DFT-r2SCAN run on cubic ordered Si0.625Ge0.375 (No. 215) finished: bulk modulus B = 87 GPa
DFT-PBEsol run on hexagonal Li2Pt (No. 191) finished: ΔEf = -0.49 eV/atom
DFT-PBEsol run on triclinic AlGa2O6Sc (No. 1) finished: ΔEf = -2.58 eV/atom
DFT (LDA) run on WSSe (R3m) finished: me* = 0.49 m0
DFT-PBE run on low cristobalite (O2Si), (100) facet, t_film = 5.1 Å finished: mean nearest-neighbour (NN) spacing = 1.647 Å, height difference between the highest and lowest nuclei in the film = 2.171 Å, smallest interatomic separation = 1.634 Å
optB88-vdW run on cubic perovskite CaO3Ti finished: bulk modulus B = 184 GPa; vs observed: CaO3Ti (orthorhombic perovskite, Pnma): bulk modulus 170.9 GPa (single crystal, single-crystal XRD equation of state)
DFT-PBE run on tetragonal PdS, V_Pd[0] defect (site 2 of 3), 32-atom supercell finished: average displacement of first-nearest-neighbor atoms away from the defect site = 0.035 Å, largest atomic shift in the host crystal = 0.057 Å
DFT (LDA) run on hexagonal CrMoN2 (No. 194), V_Cr[0] defect, 32-atom supercell finished: mean density of states in a window of roughly ±0.4 eV centred on EF = 0.528 states/eV per atom, near-EF spin polarization = 5.79 %, M_tot per cell = 3.761 μB, largest atomic spin magnetic moment = 1.087 μB
DFT-PBE run on rhombohedral ClO3Rb (No. 160), (11-20) facet, t_film = 9.1 Å finished: mean nearest-neighbour (NN) spacing = 1.812 Å, height difference between the highest and lowest nuclei in the film = 7.799 Å, smallest interatomic separation = 1.514 Å
DFT-PBE run on orthorhombic ordered Sr0.5Ca0.5CO3 (No. 26), V_Ca[0] defect, 40-atom supercell finished: average displacement of first-nearest-neighbor atoms away from the defect site = 0.274 Å, largest atomic shift in the host crystal = 0.429 Å
PBE+D3(BJ) run on monoclinic ordered WS1.5Se0.5 (No. 10), 2D form, thickness 1 layer finished: mean nearest-neighbour (NN) spacing = 2.429 Å, thickness between the outermost atoms = 3.311 Å, a = 3.189 Å, unit-cell edge length b = 5.517 Å
DFT-PBE run on hexagonal close-packed Ni, (0001) facet, t_film = 8.0 Å (remark: doubtful: it includes the strain energy of another functional's geometry) finished: surface energy = 1.79 J m⁻²; vs observed: Ni (fcc, Fm-3m): mean surface energy 1.8 J/m²